DFT results

With r2SCAN, we obtain for Co<sub>2</sub>As<sub>2</sub>O<sub>7</sub> (C2/m, #12) (15 GPa) (remark: without LO-TO splitting) an ω<sub>max</sub>(Γ) of 1066 1/cm.
Calculations on ZrGeO4 (Cmmm) (+3% biaxial strain in the (001) plane) with PBEsol (remark: without LO-TO splitting) yield an ω<sub>max</sub>(Γ) of 728 1/cm. In the lab, unstrained ZrGeO4 (I41/a) shows a highest zone-centre phonon of 802 cm⁻¹ (powder, Raman spectroscopy).